DFT results

crystal; space group; system; experiment; method; remark; result
hexagonal ordered Nb₂CSi₀.₅Sn₀.₅; P6̄m2; -; -; r2SCAN; -; phonon-limited resistivity at 300 K 36.5 μΩ cm
trigonal ordered LiSr₀.₅Ca₀.₅Bi; P3̄m1; -; -; PBEsol; -; calculated band gap 0.15 eV
monoclinic RuMnP₄; P2/m; -; -; HSE06; -; magnetic moment 0.17 μB per atom
tetragonal LiCsS; P4/nmm; -; -; PBEsol; -; "elastic constant C33 26.50 GPa; elastic constant C44 14.82 GPa; Poisson's ratio (Hill average) 0.225; longitudinal speed of sound in a polycrystal 3.355 km/s; transverse speed of sound in a polycrystal 1.998 km/s; elastic Debye temperature 225.0 K"
Pt3Ni2Au; P4/mmm; -; -; HSE06; -; magnetic moment 0.53 μB per atom
hexagonal Al₃Pd₂Y; P6/mmm; -; -; vdW-DF3-opt2; -; density of states within about 0.2 eV of the Fermi level 0.423 states/eV per atom
rhombohedral ordered ScTe₀.₅S₀.₅; R3m; biaxially strained by -1% in the (112̄0) plane; -; BEEF-vdW; doubtful: the average over energy may be far from the value at the Fermi level itself, and can even change the other way; density of states within about 0.2 eV of the Fermi level 0.242 states/eV per atom
famatinite Cu₃SbS₄; -; -2% uniaxial deformation along [100]; unstrained Cu3SbS4 (I-42m): volume = 19.55 Å³/atom (diffraction); SevenNet-l3i5 (machine-learned potential); -; volume 19.8 Å³ per atom
orthorhombic RhNi₃Mn₂Sc₂; Fmmm; -; -; SevenNet-0 (machine-learned potential); doubtful: it relaxed to a cell whose proportions differ from the given one's by over 8%; "transverse speed of sound in a polycrystal 2.077 km/s; elastic Debye temperature 286.7 K"
cubic InCuAgSc; F4̄3m; -; -; RPA@r2SCAN; -; formation energy -0.31 eV per atom
monoclinic AsNO; Cc; -; -; r2SCAN; -; mean distance from the As site to its 4 nearest neighbours 1.751 Å
trigonal NbHf₂Zr₃N₆; P3m1; same cell size and shape as Zr₃Ti₂NbN₆; -; HSEsol; -; calculated band gap 0.00 eV